Simulation summary

Si4GeC3 (space group P-43m), -1.6% biaxial strain in the (001) plane by optB88-vdW (remark: doubtful: the result may have an error that comes from the set-up or the analysis; without LO-TO splitting) => highest zone-center phonon frequency 685 cm⁻¹
BaZn3 (space group P4/mmm) by PET-OMat-S (machine-learned potential) (remark: without LO-TO splitting) => highest zone-center phonon frequency 131 cm⁻¹
InAl4As2Sb3 (space group Cm), -1% uniaxial strain along [010] by DFT-PBEsol (remark: without LO-TO splitting) => highest zone-center phonon frequency 342 cm⁻¹
SnGe5C2 (space group R3m), +1.5% biaxial strain in the (0001) plane by PET-OMAD-S (machine-learned potential) (remark: without LO-TO splitting) => highest zone-center phonon frequency 826 cm⁻¹
scheelite LuVO4, at 5 GPa by HSE12s (remark: without LO-TO splitting) => highest zone-center phonon frequency 917 cm⁻¹ [measured: LuVO4 (I41/a) at ambient pressure: highest zone-centre phonon 830 cm⁻¹ (Raman)]
Cd5S3Se2 (space group R3m) by DFT (r2SCAN) (remark: without LO-TO splitting) => highest zone-center phonon frequency 291 cm⁻¹
Pb3Se4 (space group C2/m) by DFT-PBEsol (remark: without LO-TO splitting) => highest zone-center phonon frequency 149 cm⁻¹
Zr4CuGaC2 (space group P-6m2) by DFT-PBEsol (remark: without LO-TO splitting) => highest zone-center phonon frequency 554 cm⁻¹
GaAl3BAs5 (space group R3m), -0.75% biaxial strain in the (0001) plane by hybrid DFT (HSE06) (remark: without LO-TO splitting) => highest zone-center phonon frequency 647 cm⁻¹
Pd2Au (space group I4/mmm) by hybrid DFT (HSE06) (remark: without LO-TO splitting) => highest zone-center phonon frequency 182 cm⁻¹
Hg4Se3Te (space group P3m1) by Stillinger-Weber (force field) (remark: without LO-TO splitting) => highest zone-center phonon frequency 212 cm⁻¹
SrV2O6 (space group C2/m) by GAM (remark: without LO-TO splitting) => highest zone-center phonon frequency 949 cm⁻¹
NaSrAlF6 (space group P312) by PET-MAD-S 1.6 (machine-learned potential) (remark: without LO-TO splitting) => highest zone-center phonon frequency 556 cm⁻¹
MgZn4Te5 (space group I-4) by PET-OMAD-S (machine-learned potential) (remark: without LO-TO splitting) => highest zone-center phonon frequency 255 cm⁻¹
Rh2Sn3Si (space group Fmm2) by DFT-PBEsol (remark: without LO-TO splitting) => highest zone-center phonon frequency 254 cm⁻¹
Pd3Mg (space group I4/mmm) by PET-OMAD-S (machine-learned potential) (remark: without LO-TO splitting) => highest zone-center phonon frequency 266 cm⁻¹
Mo3Ir (space group Pm-3n), +2% uniaxial strain along [111] by DFT-PBEsol (remark: without LO-TO splitting) => highest zone-center phonon frequency 280 cm⁻¹
Ta5Ru (space group Cmmm) by hybrid DFT (HSE06) (remark: without LO-TO splitting) => highest zone-center phonon frequency 204 cm⁻¹
Ag2In (space group Cmcm), +0.75% biaxial strain in the (001) plane by SevenNet-0 (machine-learned potential) (remark: without LO-TO splitting) => highest zone-center phonon frequency 134 cm⁻¹
BaSrCdAs2 (space group Cmc21), -1% biaxial strain in the (001) plane by DFT (r2SCAN) (remark: without LO-TO splitting) => highest zone-center phonon frequency 178 cm⁻¹
InAlPSb (space group R3m), on the lattice of InAlAsSb by DFT (r2SCAN) (remark: without LO-TO splitting) => highest zone-center phonon frequency 337 cm⁻¹
MgAu2SiSe4 (space group Pmn2_1) by DFT-PBEsol (remark: without LO-TO splitting) => highest zone-center phonon frequency 420 cm⁻¹
Na2Hf2O5 (space group C2/m), -0.75% uniaxial strain along [100] by DFT (r2SCAN) (remark: without LO-TO splitting) => highest zone-center phonon frequency 818 cm⁻¹
Na2O (space group P-3m1) by rev-vdW-DF2 (remark: without LO-TO splitting) => highest zone-center phonon frequency 346 cm⁻¹